crystal	symmetry	case	lab value	theory	remark	calculated band-gap energy [eV]
hexagonal CrRh3(11-20) slab	P-6m2	4.0 Å film	-	HSE06	-	0.00
Ta4WC5	C2/m	(100) surface, 13.5 Å film	-	GGA-PBEsol	-	0.00
orthorhombic Au2Al(100) slab	Pnma	13.6 Å film	bulk Au2Al (phase not stated): band gap = 0 eV (metallic, no gap)	GGA-PBEsol	-	0.00
AuInTe2	I-42m	-	-	HSE06	-	1.84
Rh2Pt3	I4/mmm	-	-	HSE03	-	0.00
cubic Rb2MnHgCl6	Fm-3m	-	-	HSE06	not the ground state	1.53
rhombohedral La2Sc3(11-20) slab	R-3m	3.4 Å film	-	HSE06	-	0.00
orthorhombic MgHg2Zn2Te5	Imm2	-	-	HSE06	-	1.11
trigonal BaLaNi2As2(11-20) slab	P-3m1	8.2 Å film	-	MS1	-	0.00
orthorhombic MgSnN2(100) slab	-	11.8 Å film	bulk MgSnN2 (alloy, Fm-3m): band gap = 2.3 eV	HISS	-	1.81
triclinic Mo2RuTe4(010) slab	P-1	13.9 Å film	-	HSEsol	-	0.71
tetragonal CsNa2TaS4(100) slab	I-42m	7.2 Å film	-	HSE06	-	3.67
triclinic Ba2LiAgHfS5	P-1	-	-	mBEEF	-	1.17
orthorhombic SrLa7(100) slab	Immm	9.2 Å film	-	r²SCAN+SOC	-	0.00
rhombohedral Pd3AuBi6Sb2	R-3	-	-	HSE06	-	0.00
tetragonal Ti3Nb2(001) slab	I4/mmm	14.5 Å film	-	WC	-	0.00
hexagonal ZrCuSn(11-20) slab	P-6m2	4.4 Å film	-	r²SCAN	-	0.00
trigonal CaMg2PAs	P3m1	-	-	GLLB-SC	-	2.77
monoclinic Ca2Li8As3P	Pm	-	-	optB88-vdW	-	1.03
monoclinic SnWS3Se	C2/m	-	-	BEEF-vdW	-	0.00
monoclinic Cs2Cd2SPo2(010) slab	C2/m	4.7 Å film	-	HSE06	-	2.51
tetragonal TiTaMoAl(110) slab	P4mm	6.9 Å film	-	r²SCAN+SOC	-	0.00
monoclinic In2Al3N5(100) slab	C2	3.6 Å film	-	HISS	-	1.04
monoclinic SnGeS3	P2_1/c	two-dimensional structure, 1 layer	bulk SnGeS3 (P21/c): band gap = 2.23 eV	HSE06	-	2.73
triclinic LaY2PS2	P1	-	-	GGA-PBEsol	-	0.00
monoclinic Hf2VS4Te2	C2/m	two-dimensional structure, 1 layer	-	HSE06+D3(BJ)	-	0.00
tetragonal Sc8InS4	I4/m	-	-	BLYP	-	0.00
cubic NaMoF6(001) slab	Fm-3m	8.4 Å film	-	HSE06	-	2.24
BaSiTe3	P-1	(100) surface, 22.6 Å film	-	SCAN+rVV10	-	1.41
tetragonal Mo2Pd3(101) slab	I4/mmm	8.1 Å film	-	r²SCAN	-	0.00
AgTaSeS2	Cmcm	-	-	MS-PBEl	doubtful: the gap is so narrow that the bands may be crossed or inverted	0.12
tetragonal NpAsS	P4/nmm	-	-	HISS	-	0.00